orthorhombic GaIn₇P₄As₄ in Pmm2, orthorhombic | PBE0 | calculated widest DOS gap near the Fermi level EF: 1.646 eV | calculated highest occupied to lowest unoccupied eigenvalue gap: 1.646 eV
thortveitite-type Y₂Si₂O₇, Si-site Mn, 1 in every 6 substituted | HSE06 | calculated widest DOS gap near the Fermi level EF: 2.888 eV | calculated highest occupied to lowest unoccupied eigenvalue gap: 2.888 eV | net magnetic moment of the simulation cell (spin only): 3 Bohr magnetons | maximum spin magnetic moment on a single atom: 2.462 Bohr magnetons
Rb2Cu2HfTe4 in C222, Sb substituting for Te, 1 in 16 | ωB97X (remark: doubtful) | calculated widest DOS gap near the Fermi level EF: 5.045 eV
perovskite ScYO₃ | DD-RSH-CAM | calculated widest DOS gap near the Fermi level EF: 7.908 eV | calculated highest occupied to lowest unoccupied eigenvalue gap: 7.908 eV; vs experiment: ScYO3 (amorphous): band gap 6.0 eV (film)
InGaAl2S6 in C2/c, neutral In vacancy, 40-atom cell | vdW-DF2 | calculated widest DOS gap near the Fermi level EF: 1.416 eV | calculated highest occupied to lowest unoccupied eigenvalue gap: 0.000 eV
cubic HgMg₃Te₄ in P4̄3m, cubic | mBJ | calculated widest DOS gap near the Fermi level EF: 1.824 eV | calculated highest occupied to lowest unoccupied eigenvalue gap: 1.824 eV
monoclinic Cu₄Tl₃NaTe₂O₁₂ in C2/m, monoclinic, Tl-site In (site 2 of 2), 1 in every 6 substituted | HSE06 (remark: not the ground state) | calculated widest DOS gap near the Fermi level EF: 1.681 eV | calculated highest occupied to lowest unoccupied eigenvalue gap: 1.681 eV | net magnetic moment of the simulation cell (spin only): 8 Bohr magnetons | maximum spin magnetic moment on a single atom: 0.743 Bohr magnetons
orthorhombic CaSiN₂ in Pna2₁, orthorhombic, N-site C (site 1 of 2), 1 in every 16 substituted | RS-DDH | calculated widest DOS gap near the Fermi level EF: 2.642 eV | calculated highest occupied to lowest unoccupied eigenvalue gap: 2.305 eV | net magnetic moment of the simulation cell (spin only): 1 Bohr magnetons | maximum spin magnetic moment on a single atom: 0.419 Bohr magnetons; vs experiment: undoped CaSiN2 (orthorhombic, Pbca): optical gap 4.16 eV (powder, diffuse reflection spectrum)
trigonal ZrSrTeO₆ in P312, trigonal, neutral O monovacancy, 27-site supercell | HSE06 | calculated widest DOS gap near the Fermi level EF: 3.439 eV | calculated highest occupied to lowest unoccupied eigenvalue gap: 3.439 eV
Sr3PbTe4 in Pmmm, neutral H interstitial, 32-atom cell | HSE06 | calculated widest DOS gap near the Fermi level EF: 1.180 eV | calculated highest occupied to lowest unoccupied eigenvalue gap: 1.180 eV | net magnetic moment of the simulation cell (spin only): 1 Bohr magnetons | maximum spin magnetic moment on a single atom: 0.319 Bohr magnetons
Cd8Se5Te3 in P3m1 | HSE06 | calculated widest DOS gap near the Fermi level EF: 0.938 eV | calculated highest occupied to lowest unoccupied eigenvalue gap: 0.938 eV
In2Al3P4Sb in Cm, neutral P interstitial, 30-atom cell | HSE06 (remark: doubtful) | calculated widest DOS gap near the Fermi level EF: 0.749 eV
cubic SnZnBa₂ in Fm3̄m, cubic, Ba-site Ca, 1 in every 16 substituted | r²SCAN50 (remark: doubtful) | calculated widest DOS gap near the Fermi level EF: 1.793 eV | calculated highest occupied to lowest unoccupied eigenvalue gap: 1.793 eV
MnTeMoO₆, sheet | HISS | calculated widest DOS gap near the Fermi level EF: 4.136 eV | calculated highest occupied to lowest unoccupied eigenvalue gap: 4.136 eV | maximum spin magnetic moment on a single atom: 4.451 Bohr magnetons
tetragonal TiZrBa₂O₆ in P4mm, tetragonal, Ti-site Sb, 1 in every 4 substituted | HSE06 | calculated widest DOS gap near the Fermi level EF: 3.071 eV | calculated highest occupied to lowest unoccupied eigenvalue gap: 0.981 eV | net magnetic moment of the simulation cell (spin only): 1 Bohr magnetons | maximum spin magnetic moment on a single atom: 0.794 Bohr magnetons; vs experiment: undoped TiZrBa2O6 (alloy, Pm-3m): band gap 3.3 eV (diffuse reflectance)
stannite-type SnHgCu₂Te₄, Sn-site vanadium, 1 in every 4 substituted | HSE06 (remark: doubtful: the moment doesn't fit the electron count, so bands are partly filled on this k-mesh) | calculated widest DOS gap near the Fermi level EF: 0.491 eV | calculated highest occupied to lowest unoccupied eigenvalue gap: 0.000 eV | net magnetic moment of the simulation cell (spin only): 1.75 Bohr magnetons | maximum spin magnetic moment on a single atom: 2.124 Bohr magnetons
tetragonal Al₂In₃As₅ in I4̄m2, tetragonal, neutral In monovacancy (site 1 of 2), 30-site supercell | r²SCAN+D4 | calculated widest DOS gap near the Fermi level EF: 0.905 eV | calculated highest occupied to lowest unoccupied eigenvalue gap: 0.000 eV
ZrSn3S8 in P3m1, Pb substituting for Sn (site 3 of 3), 16.7% Pb | rVV10 | calculated widest DOS gap near the Fermi level EF: 0.508 eV | calculated highest occupied to lowest unoccupied eigenvalue gap: 0.508 eV
BaMgPF in P4/nmm | B3PW91 | calculated widest DOS gap near the Fermi level EF: 2.896 eV | calculated highest occupied to lowest unoccupied eigenvalue gap: 2.896 eV
PtSnS₂Se₂, neutral Se monovacancy (next to 1 Pt and 2 Sn) in a sheet, 36-site supercell | r2SCAN | calculated widest DOS gap near the Fermi level EF: 1.017 eV | calculated highest occupied to lowest unoccupied eigenvalue gap: 1.017 eV
Ca2TeCl2 in P-3m1, Sb substituting for Te, 1 in 6 | HLE17 (remark: doubtful: the cells may differ in a second way, such as a distortion that only some of them made, so their differences needn't come from the stated change) | calculated widest DOS gap near the Fermi level EF: 2.120 eV | calculated highest occupied to lowest unoccupied eigenvalue gap: 0.000 eV
Na2UTe2O10 in C2/m, neutral O vacancy (site 4 of 5), 30-atom cell | HSEsol | calculated widest DOS gap near the Fermi level EF: 2.986 eV | calculated highest occupied to lowest unoccupied eigenvalue gap: 2.986 eV
monoclinic KCN₄HO₅ in Cc, monoclinic, neutral N monovacancy (site 3 of 4), 24-site supercell | LDA | calculated widest DOS gap near the Fermi level EF: 1.730 eV | calculated highest occupied to lowest unoccupied eigenvalue gap: 0.763 eV
CaB2H8 in P42/m | M06-SX | calculated widest DOS gap near the Fermi level EF: 7.030 eV | calculated highest occupied to lowest unoccupied eigenvalue gap: 7.030 eV